According to PET-MAD-S 1.6 (machine-learned potential), monoclinic ordered In$_{0.8}$Al$_{0.2}$P$_{0.6}$Sb$_{0.1}$As$_{0.3}$ in Pm, no. 6 has an arithmetic mean of the Voigt and Reuss shear moduli of 29.00 GPa, a Young's modulus (Voigt–Reuss–Hill average) of 75.21 GPa, a highest phonon frequency at q = 0 for the cell used in the calculation of 388.8 cm^-1, an enthalpy of mixing ΔH$_{mix}$ from the R3m end members In$_{4}$AlP$_{3}$As$_{2}$ and In$_{4}$AlP$_{3}$Sb$_{2}$ of -0.342 meV per atom, a VRH Poisson's ratio of 0.297 and an empirically estimated Vickers hardness of 4.379 GPa.
According to DFT (LDA), the (100) surface plane of orthorhombic CoFeNi in Imm2, no. 44 (6.0 Å film) has a surface energy γ of 3.00 J m⁻².
According to PBE+D3(BJ), $\mathrm{As_{S}}$ (next to 2 Sn and 1 Ta) in monoclinic S$_{2}$Se$_{2}$SnTa in Pm, no. 6 (1 in 8) has a cell length a of 5.831 Å, a b-axis lattice constant of 3.579 Å, a c-axis length of 6.637 Å, an average nearest-neighbor distance at the 3-coordinate dopant site of 2.690 Å and a relative variation of the volume per atom of 0.354 %.
According to DFT (PBEsol), CSi2 in Cm has a bulk elastic modulus of 143 GPa.
At the optB86b-vdW level, the (110) surface plane of B2 AlNi (12.1 Å film) shows a work function of 4.91 eV. Experiment gives it a work function of 4.8 eV (single crystal, (110) face).
According to DFT (PBEsol), the (11-20) surface plane of trigonal C$_{2}$SiV in P3m1, no. 156 (7.8 Å film) has a work function of 4.44 eV.
According to rev-vdW-DF2, Nb2Se3Te in P3m1 (remark: doubtful: it includes the strain energy of another functional's geometry) has a formation energy per atom of -0.73 eV/atom.
At the DFT (PBEsol) level, the (11-20) surface plane of rhombohedral CuNbO$_{3}$ in R-3c, no. 167 (7.7 Å film) shows an average nearest-neighbor distance ⟨d$_{NN}$⟩ of 1.871 Å, a film thickness t from the outermost nuclear positions of 7.588 Å and a minimum interatomic distance of 1.797 Å.
According to PW91, the (010) surface of Ti2CrN3 in Immm (4.2 Å film) (remark: doubtful: it includes the strain energy of another functional's geometry) has a surface energy γ of 1.19 J m⁻².
According to rVV10, a neutral W vacancy in W2C in P-31m (27-atom cell, W-rich) (remark: doubtful: it includes the strain energy of another functional's geometry) has a formation enthalpy of 1.12 eV.
At the MACE-MPA-0 (machine-learned potential) level, orthorhombic ordered TiSi$_{0.5}$Ge$_{0.5}$ in Pmmm, no. 47 shows an arithmetic mean of the Voigt and Reuss shear moduli of 35.92 GPa and a Young's modulus (Voigt–Reuss–Hill average) of 97.51 GPa.
According to PBE+D3, the (11-20) surface plane of trigonal AsIn$_{3}$P$_{2}$ in P3m1, no. 156 (4.2 Å film) has a valence band maximum below the vacuum level of 5.25 eV.